Calculations on the (100) C54 titanium disilicide surface in #70 (6.0 Å film) with PET-OMat-S (machine-learned potential) yield an E_surf of 2.01 J/m2. Calculations on B3N2P in #156 with MS2 yield an electronic density of states near the Fermi level (within about 0.4 eV) of 0.038 states/eV per atom. Calculations on Pb substituting for Sb (site 1 of 2) in a sheet of ScBiSb2Te6 (1 in 4) with PBEsol (remark: doubtful) yield a work function Φ of 4.98 eV. With HSE06@PBE, we obtain for Cs4CdAsP in R3m a calculated direct gap E_g,dir of 1.520 eV. With revPBE+D3(BJ), we obtain for AgTe2Se in #139 a highest zone-center phonon frequency of the computed cell of 151.6 cm-1. Calculations on S substituting for P in zinc-blende BP in F-43m (1 in 27) with MACE-MPA-0 (machine-learned potential) yield a substitution energy of 0.92 eV. Calculations on the (001) SnGe2O6 surface in #15 (5.3 Å film) with LDA (remark: doubtful: it includes the strain energy of another functional's geometry) yield an E_surf of 1.43 J/m2. Calculations on the (001) B1 lead telluride surface (16.4 Å film) with PBE+SOC (remark: doubtful: it includes the strain energy of another functional's geometry) yield an E_surf of 0.16 J/m2. Calculations on Sn substituting for In (site 1 of 2) in In3Ga2AlP6 in #1 (1 in 9) with PBEsol yield a lattice parameter along the a axis of 5.670 Å, a length of lattice vector b of 6.993 Å, a unit-cell edge length c of 8.043 Å, an average nearest-neighbor distance at the 4-coordinate dopant site of 2.549 Å and a ΔV/V (per-atom volumes) of 0.654 %. With r2SCAN+D3(BJ), we obtain for monoclinic gallium telluride in #12 a lattice parameter along the a axis of 17.57 Å, a length of lattice vector b of 4.088 Å, a unit-cell edge length c of 10.53 Å, a mass density of 5.387 g/cm^3, an average nearest-neighbour interatomic distance of 2.540 Å and an angle between the a and c axes of the conventional cell of 105.2 degrees. Experimentally, it has a = 17.404, b = 4.077, c = 10.456 Å (on the paper's own axes) and a density of 5.44 g/cm³ (monoclinic). With r2SCAN, we obtain for Si2CGe in Pmm2 a lattice parameter along the a axis of 3.460 Å, a length of lattice vector b of 3.543 Å and a unit-cell edge length c of 5.065 Å. Calculations on the (110) ordered Hf0.5Ti0.5N surface in #123 (8.8 Å film) with PBEsol yield an E_surf of 1.61 J/m2. With r2SCAN+D3(BJ)-ATM+SOC, we obtain for a 2D form of 6R-tantalum disulfide (1 layer) a work function Φ of 6.02 eV. Measurements on TaS2 (P63/mmc) find a work function of 5.6 eV. With HSE06, we obtain for the (010) surface of marcasite-type FeSe2 in Pnnm (14.5 Å film) (remark: doubtful) a calculated band-gap energy of 0.66 eV. Experiment gives bulk FeSe2 (orthorhombic, Pnnm) a band gap of 1.0 eV. Calculations on As substituting for Si (next to 2 Co, 2 Ni and 6 Si) in CoNi3Si8 in #65 (12.5% As) with PBE yield an electronic density of states near the Fermi level (within about 0.4 eV) of 0.289 states/eV per atom. Calculations on α-silicon nitride in #159 with PBE+D3 (remark: doubtful: it includes the strain energy of another functional's geometry) yield a ΔE_f of -1.17 eV atom⁻¹. In experiments on it, the formation enthalpy is -828.7 kJ/mol (powder, 298.15 K, fluorine combustion calorimetry).